{"formula": "rutile-type rhodium(IV) oxide", "xc": "r²SCAN", "lattice parameter along the a axis [Å]": 4.488, "unit-cell edge length c [Å]": 3.091, "experimental value": "a = 4.487, c = 3.089 Å (powder X-ray diffraction)"}
{"formula": "monoclinic Mo1 S1 Te7 W3", "sg": "Pm", "case": "2D form, number of layers: 1", "xc": "GGA-PBEsol", "D(E) averaged from about 0.2 eV below to about 0.2 eV above E_F [states/eV per atom]": 0.253}
{"formula": "tetragonal Ba1 I2 Na4 S2", "sg": "P4/mmm", "xc": "GGA-PBE", "remark": "doubtful: it includes the strain energy of another functional's geometry", "ΔH_f [eV/atom]": -1.31}
{"formula": "tetragonal Ge2 Hf3", "sg": "P4/mbm", "case": "neutral vacant Hf site (Va(Hf)) (6-fold site), 30-site supercell, μ_Ge at the Ge-rich limit", "xc": "r²SCAN", "remark": "doubtful: it includes the strain energy of another functional's geometry", "formation enthalpy [eV]": 2.02}
{"formula": "Nb2CN", "sg": "P3m1", "case": "(11-20) surface, 6.5 Å film", "xc": "GGA-PBEsol", "mean nearest-neighbour distance [Å]": 1.975, "film thickness measured between the outermost atomic centers [Å]": 4.941, "minimum atomic pair distance r_min [Å]": 1.932}
{"formula": "NbW2Mo", "sg": "Imm2", "case": "(010) surface, 4.5 Å film", "xc": "PET-OMAD-S (machine-learned potential)", "E_surf [J m-2]": 2.96}
{"formula": "corundum-type diindium trisulfide", "xc": "HSE06@PBE", "calculated energy band gap [eV]": 1.09, "experimental value": "In2S3 (β, I41/amd): band gap = 2.0 eV (direct)"}
{"formula": "orthorhombic disilicon dinitride oxide (Si2N2O)", "sg": "Cmc21", "case": "(010) surface, 8.3 Å thick film", "xc": "GGA-PBEsol", "conduction band minimum below the vacuum level [eV]": 3.73}
{"formula": "rhombohedral Li1 Na1 Nb2 O6", "sg": "R3", "case": "neutral Nb-on-Na antisite defect (Nb(Na)), 40-atom supercell, elemental reference states", "xc": "r²SCAN+D3(BJ)", "formation enthalpy [eV]": 2.38}
{"formula": "rhombohedral indium gallium zinc oxide (InGaZnO4)", "sg": "R3m", "case": "(11-20) surface, 6.7 Å thick film", "xc": "GGA-PBE", "ionization potential (IP) [eV]": 6.33}
{"formula": "Mg2Si", "sg": "Fm-3m", "case": "(111) surface, 14.6 Å film", "xc": "MACE-MPA-0 (machine-learned potential)", "E_surf [J m-2]": 0.65}
{"formula": "RuO2", "sg": "P42/mnm", "case": "(001) surface, 9.3 Å film", "xc": "GGA-PBEsol", "D(E) averaged from about 0.2 eV below to about 0.2 eV above E_F [states/eV per atom]": 0.433}
{"formula": "orthorhombic Ag3Sn", "case": "Ag-site Zn (Zn(Ag)) (site 2 of 2), site fraction 1/24", "xc": "r²SCAN", "D(E) averaged from about 0.4 eV below to about 0.4 eV above E_F [states/eV per atom]": 0.273}
{"formula": "cubic SrF2", "sg": "Fm-3m", "case": "(311) surface, 13.9 Å film", "xc": "GGA-PBE", "remark": "doubtful: the cell's symmetry or starting geometry may have kept it from a lower structure", "ionization potential (IP) [eV]": 6.76, "experimental value": "SrF2 (Fm-3m): ionisation energy = 10.96 eV (printed as work function, counted from valence band top)"}
{"formula": "PtPdGeSi", "sg": "Pmn21", "xc": "GGA-PBE", "D(E) averaged from about 0.2 eV below to about 0.2 eV above E_F [states/eV per atom]": 0.254}
{"formula": "tetragonal zirconium(IV) oxide (ZrO2)", "sg": "P42/nmc", "case": "Zr-site Ta (Ta(Zr)), 25% Ta doping", "xc": "GGA-PBE", "M_tot per cell [μB]": 0.965, "maximum spin magnetic moment on a single atom [μB]": 0.310}
{"formula": "wurtzite GaSb", "sg": "P63mc", "case": "(10-10) surface, 7.5 Å film", "xc": "PBEsol+D3(BJ)", "ionization potential (IP) [eV]": 4.47, "experimental value": "GaSb (F-43m): ionisation energy = 4.8 eV (photoemission threshold)"}
{"formula": "triclinic As2 Cs1 F12 K1", "sg": "P-1", "case": "As-site Si (Si(As)), 16.7% Si doping", "xc": "GGA-PBEsol", "lattice parameter along the a axis [Å]": 5.062, "unit cell dimension b [Å]": 5.080, "unit-cell edge length c [Å]": 10.28, "average bond length at the dopant site (6 nearest neighbors) [Å]": 1.692, "atomic volume change ΔΩ/Ω_0 [%]": -0.682}
{"formula": "1T-TiS2", "sg": "P-3m1", "case": "neutral S-on-Ti antisite, 27-atom cell", "xc": "r²SCAN+D3(BJ)", "mean radial displacement of the defect's first coordination shell (positive outward) [Å]": -0.077, "maximum host-atom displacement Δr_max [Å]": 0.082}
{"formula": "cubic Ca3 I3 P1", "sg": "I4132", "xc": "r²SCAN", "lattice parameter along the a axis [Å]": 12.39, "experimental value": "a = 12.315 Å (diffraction)"}
{"formula": "monoclinic Co1 Hf2 Pt3 Si4", "sg": "Cm", "xc": "PET-OMat-S (machine-learned potential)", "G_VRH [GPa]": 63.85, "isotropic Young's modulus in the Voigt–Reuss–Hill (VRH) scheme [GPa]": 171.4, "ω_max(Γ) of the simulation cell [1/cm]": 542.9}
{"formula": "cubic Al1 B1 Be1", "sg": "F-43m", "case": "(110) surface, 7.0 Å thick film", "xc": "GGA-PBEsol", "mean nearest-neighbour distance [Å]": 2.090, "film thickness measured between the outermost atomic centers [Å]": 5.375, "minimum atomic pair distance r_min [Å]": 2.042}
{"formula": "w-BN", "sg": "P63mc", "case": "(10-10) surface, 6.6 Å film", "xc": "GGA-PBEsol", "E_surf [J m-2]": 0.38}
{"formula": "monoclinic Ge1 O4 Si1", "sg": "P21", "case": "(001) surface, 21.4 Å thick film", "xc": "GGA-PBE", "mean nearest-neighbour distance [Å]": 1.660, "film thickness measured between the outermost atomic centers [Å]": 21.09, "minimum atomic pair distance r_min [Å]": 1.623}